Calculated properties

## LuScS2BrCl (Pmm2, no. 25)
DFT-r2SCAN results
orientationally averaged effective hole mass (harmonic average): 0.653 m_e

## RbCsY2Se4 (P-6m2, no. 187)
DFT-r2SCAN results
orientationally averaged effective hole mass (harmonic average): 0.644 m_e

## Ti3Rh5 (P4/mmm, no. 123)
DFT-r2SCAN results
density of electronic states g(E) within roughly 0.2 eV on either side of the Fermi level: 0.810 states/eV per atom

## MgTiGa2 (P4/mmm)
DFT-r2SCAN results
cell volume per atom: 16.2 Å³ per atom

## HgIn4P4Se (R3m, no. 160)
DD-r²SCANH+SOC results
computed VBM–CBM gap: 1.02 eV

## In2Ga4P3Sb3 (P3m1, no. 156)
DFT-r2SCAN results
a-axis length: 4.208 Å
lattice parameter c: 20.59 Å
mass per unit volume: 5.085 g/cm³
mean nearest-neighbour distance: 2.478 Å

## Mo2Nb2CN3 (Pmm2, no. 25)
DFT-PBEsol results
density of electronic states g(E) within roughly 0.2 eV on either side of the Fermi level: 0.267 states/eV per atom
Voigt–Reuss–Hill shear modulus: 242.1 GPa
Hill Young's modulus E_H: 593.0 GPa
Poisson's ratio ν_H in the Hill approximation: 0.225
longitudinal acoustic velocity (polycrystalline average): 8.863 km/s
S-wave velocity of the polycrystalline material: 5.280 km/s

## ZnPbP2 (I-42d, no. 122), (001) plane strained biaxially by +3%, remaining dimensions unchanged
DFT-PBEsol results
strain energy: 17.51 meV per atom
half-trace of the in-plane stress tensor (compression negative): 3.725 GPa

## TaNiCo (P6_3/mmc, no. 194), at the lattice parameters of TaIrCo
DFT-r2SCAN results
density of electronic states g(E) within roughly 0.2 eV on either side of the Fermi level: 0.842 states/eV per atom
spin polarization near E_F: 15.94 %
largest single-site spin moment (m_max): 0.329 Bohr magnetons

## beta-gallium sesquioxide (C2/m, no. 12), -0.8% [100] uniaxial strain
DFT-r2SCAN results
directionally averaged lattice thermal conductivity κ_L at 300 K: 17.91 W/m·K
κ_l,avg (300 K, no isotope scattering): 18.10 W/m·K
measured: unstrained Ga2O3 (β, C2/m): thermal conductivity 0.2 W/(cm K)

## dimagnesium tricarbide (Mg2C3) (C2/m, no. 12), (100) plane strained biaxially by -1.5%
DFT-PBEsol results
computed VBM–CBM gap: 1.89 eV

## Sb3AsO4F4 (P1, no. 1)
DFT (LDA) results
remark: doubtful
electron band mass: 0.80 m_e

## SrCdCu2As2 (P-3m1, no. 164)
DFT-PBEsol results
frequency of the lowest Γ-point optical mode (negative values denote imaginary frequencies): 71.48 1/cm

## Sr2NiCu (R3m)
DFT-r2SCAN results
density of electronic states g(E) within roughly 0.2 eV on either side of the Fermi level: 0.743 states/eV per atom
ħω_p (directional average): 3.990 eV
intraband plasma energy for polarisation parallel to the basal plane: 4.090 eV
direction-averaged ρλ: 15.91 10⁻¹⁶ Ω m²
ρ_0λ within the basal plane: 14.35 10⁻¹⁶ Ω m²

## PdCuGa4 (P4/mmm, no. 123)
DFT-PBEsol results
bulk modulus B_0: 101 GPa

## MnCu4In (F-43m), +2% uniaxial strain along [110]
PET-OMat-S (machine-learned potential) results
frequency of the lowest Γ-point optical mode (negative values denote imaginary frequencies): 60.96 1/cm

## Al2ZrO5 (Cmcm, no. 63), (001) plane strained biaxially by -1%
DFT-PBEsol results
cell volume per atom: 11.0 Å³ per atom

## In2Ga4AsP3BiSb (C2, no. 5)
DFT-r2SCAN results
mass per unit volume: 5.450 g/cm³
mean nearest-neighbour distance: 2.487 Å
a-axis length: 5.863 Å
cell parameter along the b axis: 17.85 Å
lattice parameter c: 5.866 Å
interaxial angle β in the conventional cell: 90.58 degrees

## Ag3Sn (Pmm2, no. 25)
DFT-r2SCAN results
mass per unit volume: 9.611 g/cm³
mean nearest-neighbour distance: 2.922 Å
a-axis length: 3.038 Å
cell parameter along the b axis: 4.744 Å
lattice parameter c: 5.302 Å
mean distance d_avg of the 12 nearest atoms from the Sn site: 3.013 Å
measured: Ag3Sn (Pmmn): density 9.83 g/cm³ (aged filings)

## CsKH2Br4 (I422, no. 97)
DFT (LDA) results
cell volume per atom: 28.1 Å³ per atom

## indium gallium zinc oxide (InGaZnO4) (R3m, no. 160)
DFT-r2SCAN results
a-axis length: 3.319 Å
lattice parameter c: 25.81 Å
mass per unit volume: 6.351 g/cm³
mean nearest-neighbour distance: 1.986 Å
measured: InGaZnO4 (amorphous): density 5.9 g/cm³ (film, X-ray reflectivity)

## TaPd2 (Cmcm, no. 63)
PBEsol+DMFT results
max. long-lived d moment (PM state): 0.013 Bohr magnetons
largest instantaneous d-shell magnetic moment: 0.815 Bohr magnetons
ratio of the quasiparticle effective mass to the band mass: 1.013

## TaPtAl (F-43m)
DFT-PBEsol results
orientationally averaged effective hole mass (harmonic average): 0.206 m_e
Voigt–Reuss–Hill shear modulus: 84.26 GPa
Hill Young's modulus E_H: 220.0 GPa
elastic stiffness constant C11: 274.0 GPa
elastic stiffness constant C12: 145.8 GPa

## ZnAsTe (Pmn21)
SG4 results
density of electronic states g(E) within roughly 0.2 eV on either side of the Fermi level: 0.380 states/eV per atom

## PdIrGe (P4/nmm, no. 129)
DFT-PBEsol results
frequency of the lowest Γ-point optical mode (negative values denote imaginary frequencies): 41.15 1/cm

## Ca4N2HI (R-3m)
r²SCAN+SOC results
cell volume per atom: 19.3 Å³ per atom

## W2RuNi (I4/mmm), on the lattice of W2RuPt
DFT-r2SCAN results
mean nearest-neighbour distance: 2.759 Å
mean distance d_avg of the 12 nearest atoms from the Ni site: 2.764 Å

## Cs3AuI2 (I4/mmm, no. 139)
DFT (LDA) results
cell volume per atom: 48.6 Å³ per atom

## cadmium carbodiimide (CdCN2) (I-42d, no. 122)
DFT-HSE06 results
a-axis length: 9.874 Å
lattice parameter c: 5.606 Å
mass per unit volume: 3.706 g/cm³
mean nearest-neighbour distance: 1.467 Å
shortest bond length from N to its first coordination sphere: 1.221 Å
longest N–neighbour distance in the first coordination sphere: 1.221 Å

## SrMg2As2O8 (R-3, no. 148)
DFT-r2SCAN results
cell volume per atom: 12.1 Å³ per atom

## Zr2GaN (C2/m)
TM results
cell volume per atom: 15.9 Å³ per atom

## silver tantalate (AgTaO3) (C2/m, no. 12), (010) plane strained biaxially by +1.6%, remaining dimensions unchanged
DFT-PBEsol results
low-frequency dielectric constant: 13.8
measured: unstrained AgTaO3 (R3c): static permittivity 150 (powder, dielectric measurement at 1 MHz)